Simulation summary

ZnTe (F-43m), -1.5% biaxial strain in the (001) plane / DFT (PBE) (remark: doubtful) / static dielectric constant: 11.7; vs expt.: unstrained ZnTe (F-43m): static permittivity 10.1
NaF2H (R-3m) / DFT (PBE) / static dielectric constant: 4.7
tetragonal Al2AsP (No. 115), uniaxially strained by +3% along [001], zero transverse strain / PBE+D3(BJ) / static dielectric constant: 11.0
rhombohedral Ga2Al3As5 (No. 160) / DFT (PBEsol) (remark: doubtful) / static dielectric constant: 13.2
trigonal ScInGaN3 (No. 156), uniaxial strain ∥ [1-100]: +1.5% / DFT (PBE) (remark: doubtful) / static dielectric constant: 13.8
marshite (CuI), P = 8 GPa / DFT (PBE) / static dielectric constant: 7.2; vs expt.: CuI (F-43m) at ambient pressure: static permittivity 6.5
monoclinic AlB2N2P (No. 8), uniaxial strain ∥ [001]: -0.5% / PBE+D3(BJ) / static dielectric constant: 10.0
cubic CaF2 (No. 225), ε_biax = -3% in the (001) plane, all other strains zero / DFT (PBEsol) / static dielectric constant: 6.7; vs expt.: unstrained CaF2 (fluorite, Fm-3m): static permittivity 6.81 (at 1 MHz)
orthorhombic YAlO3 (No. 74) / DFT (PBEsol) / static dielectric constant: 23.3; vs expt.: YAlO3 (phase not stated): static permittivity 16 (77 K, at 10 GHz)
tetragonal Al3PAs2 (No. 119), uniaxial strain ∥ [100]: -2.25% / r2SCAN meta-GGA / static dielectric constant: 9.9
trigonal MgZnO2 (No. 156), P = 5 GPa / DFT (PBEsol) / static dielectric constant: 7.2
defect chalcopyrite ZnGa2Se4 (No. 82), under biaxial strain of -2% in the (001) plane / DFT (PBEsol) / static dielectric constant: 11.1
rock-salt CaS (Fm-3m), +2% uniaxial strain along [001] / DFT (PBE) / static dielectric constant: 12.7; vs expt.: unstrained CaS (Fm-3m): static permittivity 9.3
trigonal CO2 (No. 154) / DFT (PBEsol) / static dielectric constant: 8.4; vs expt.: CO2 (Pa-3): static permittivity 2.12 (polycrystal, 96% dense, time-domain reflectometry)
Y2CdS4 thiospinel, P = 1.5 GPa / r2SCAN meta-GGA / static dielectric constant: 12.6
rhombohedral ScCuO2, shear strain of +1.5% between the [11-20] and [1-100] directions / DFT (PBEsol) / static dielectric constant: 13.6
HfPtSi (F-43m) / DFT (PBEsol) / static dielectric constant: 19.1
YLuO3 (R32) / DFT (PBEsol) / static dielectric constant: 15.4
rutile-type ZrO2 (No. 136), ε_biax = +2.4% in the (100) plane, all other strains zero / DFT (PBE) / static dielectric constant: 72.3; vs expt.: unstrained ZrO2 (phase not stated): static permittivity 25
quartz (SiO2) (No. 152), under biaxial strain of +1.2% in the (0001) plane / DFT (PBEsol) / static dielectric constant: 4.6; vs expt.: unstrained SiO2 (quartz, P3121): static permittivity 4.6 (298 K, at 1 MHz)
rhombohedral MgCN2 (No. 166) / DFT (PBE) / static dielectric constant: 8.8
tetragonal Ga2AlPAs2 (No. 119), under biaxial strain of -3.6% in the (100) plane / DFT (PBEsol) (remark: doubtful) / static dielectric constant: 12.9
monoclinic GeSiN2O (No. 4), under biaxial strain of +0.75% in the (010) plane / DFT (PBEsol) / static dielectric constant: 6.9
rhombohedral CdZn3S3Se (No. 160), uniaxial strain ∥ [0001]: -1% / DFT (PBEsol) / static dielectric constant: 9.6